First-principles data

compound & symmetry & system & lab value & theory & remark & result \\
\hline
VLi$_2$O$_3$ & Cc & (100)-layered antiferromagnetic order & - & DFT-PBE & - & density ρ 3.658 g/cm^3; average nearest-neighbor distance 1.946 Å \\
Pb$_4$AuPd$_3$K$_4$ & C222 & - & - & SevenNet-0 (machine-learned potential) & - & cell volume per atom 27.2 Å3/atom \\
In$_2$La & Imma & - & - & DFT-r2SCAN & - & a-axis length 4.780 Å; lattice constant b 7.735 Å; lattice parameter c 9.241 Å; density ρ 7.164 g/cm^3; average nearest-neighbor distance 3.097 Å \\
ruthenium dioxide & P4$_2$/mnm & (001)-plane biaxial strain: +1.2% & - & r2SCAN+rVV10 & - & DOS within ~0.2 eV of E$_F$ 0.522 states/eV per atom \\
Ge$_2$SSe & - & sheet & - & DFT (LDA) & doubtful & EA 3.60 eV \\
SiGe & R$\bar{3}$m & (0001)-plane biaxial strain: +1% & - & DFT-PBEsol & - & calculated E$_g$^dir 0.678 eV \\
MoTaS$_2$Te$_2$ & P$\bar{6}$m2 & +1.6% axial strain along [0001] at fixed cross-section & - & vdW-DF-cx & - & DOS within ~0.2 eV of E$_F$ 0.761 states/eV per atom; strain-induced change in total energy 0.909 meV atom⁻¹; uniaxial stress σ (positive in tension) 0.881 GPa \\
Mo$_7$WN$_8$ & Cm & - & - & SevenNet-0 (machine-learned potential) & without LO-TO splitting & top zone-centre optical mode 642 1/cm \\
AlGa$_3$P$_4$ & R3m & at 3 GPa & - & r2SCAN+rVV10 & - & hole effective mass (harmonic mean over directions) 0.289 m₀ \\
BiSbSe3 & R3m & - & - & MS2 & doubtful: it includes the strain energy of another functional's geometry & heat of formation -0.28 eV/atom \\
strontium digallide & P6/mmm & +1.6% axial strain along [1$\bar{1}$00] at fixed cross-section & - & DFT-PBEsol & - & DOS within ~0.2 eV of E$_F$ 0.462 states/eV per atom; average band velocity magnitude at E$_F$ 5.360 10⁵ m/s; strain-induced change in total energy 2.169 meV atom⁻¹; uniaxial stress σ (positive in tension) 1.811 GPa \\
L10 TiGa & P4/mmm & -1.2% biaxial strain in the (001) plane & - & PET-MAD-S 1.6 (machine-learned potential) & - & strain-induced change in total energy 2.738 meV atom⁻¹; avg. in-plane stress (+ = tension) -2.493 GPa \\
In$_{2}$GaAlSe$_{6}$ & R3 & - & - & MACE-MPA-0 (machine-learned potential) & - & cell volume per atom 23.9 Å3/atom \\
Ni$_2$HfSb & P6$_3$/mmc & - & - & SevenNet-0 (machine-learned potential) & - & cell volume per atom 15.9 Å3/atom \\
quartz (silica) & P3$_2$21 & - & SiO2 (P42/mnm): optical gap 8.75 eV (single crystal, 290 K, optical absorption threshold) & GW (G₀W₀@PBE) & - & calculated E$_g$^dir 9.213 eV \\
t-zirconia & - & +2.25% shear deformation between [110] and [001] & unstrained ZrO2 (tetragonal, P42/nmc): band gap 5.8 eV & HSE06@PBE & - & calculated VBM–CBM gap 6.10 eV \\
HfNb2C3 & C2/m & C2/m order with 44% unlike pairs & - & DFT (LDA) & - & DOS within ~0.4 eV of E$_F$ 0.325 states/eV per atom \\
gallium antimonide & - & - & bulk modulus 56 GPa (polycrystal, 298 K) & DFT-PBE & - & compression modulus 44 GPa \\
TiWO$_4$ & Cmmm & (010)-plane biaxial strain: +2% & - & DFT-PBEsol & - & a-axis length 6.763 Å; lattice constant b 6.800 Å; lattice parameter c 2.897 Å; density ρ 7.370 g/cm^3; average nearest-neighbor distance 1.991 Å; shortest O–neighbor distance in the first coordination shell 1.991 Å \\
AlGaInAs$_3$ & P3m1 & - & - & GFN1-xTB (tight binding) & - & VRH shear modulus G 17.61 GPa; Young's modulus E in the Hill approximation 48.16 GPa; elastic constant C$_{11}$ 92.36 GPa; elastic constant C$_{12}$ 45.92 GPa; elastic constant C$_{13}$ 42.67 GPa; elastic constant C$_{33}$ 96.85 GPa \\
Ni4GeSi3 & Pm & - & - & DFT (LDA) & - & cell volume per atom 11.8 Å3/atom \\
Sn3Si5 & C2/c & - & - & DFT-PBEsol & - & electron effective mass m* 0.24 m₀ \\
MgZnO2 & C2/m & - & - & PW91 & doubtful: it includes the strain energy of another functional's geometry & energy relative to the ordered Cmmm structure -2.494 meV atom⁻¹ \\
CdRbGeAs$_2$ & P$\bar{1}$ & -1.2% uniaxial deformation along [100] & - & DFT-PBE & - & electron effective mass m* 0.36 m₀ \\
SiGe$_5$Sb$_8$ & Pm & - & - & PET-OMat-S (machine-learned potential) & without LO-TO splitting & top zone-centre optical mode 321 1/cm \\
SnSi$_2$CGe$_2$ & Cm & (001)-plane biaxial strain: -1.2% & - & DFT-r2SCAN & - & cell volume per atom 18.6 Å3/atom \\
Mn$_2$NiS$_4$ & Fd$\bar{3}$m & - & - & DFT-PBEsol & - & DOS within ~0.4 eV of E$_F$ 0.533 states/eV per atom; spin polarization near E$_F$ -18.28 %; maximum local spin moment 2.420 μ_B \\
GeSn$_5$O$_6$ & P4mm & - & - & rev-vdW-DF2 & - & cell volume per atom 17.3 Å3/atom \\
GaAlSc$_2$O$_6$ & R3 & +3.6% (0001) biaxial strain, out-of-plane dimension fixed & - & PET-OMAD-S (machine-learned potential) & - & strain-induced change in total energy 39.02 meV atom⁻¹; avg. in-plane stress (+ = tension) 15.74 GPa \\
NiAs-type titanium arsenide & P6$_3$/mmc & - & - & PET-MAD-S 1.6 (machine-learned potential) & without LO-TO splitting & top zone-centre optical mode 267 1/cm \\
CoPd3Ni2 & Amm2 & +1% biaxial strain in the (001) plane & - & DFT-PBEsol & - & cell volume per atom 12.9 Å3/atom \\
HfNbO4 (hafnium niobium oxide) & P2_1, No. 4 & - & - & PET-OMat-S (machine-learned potential) & without LO-TO splitting & top zone-centre optical mode 718 1/cm \\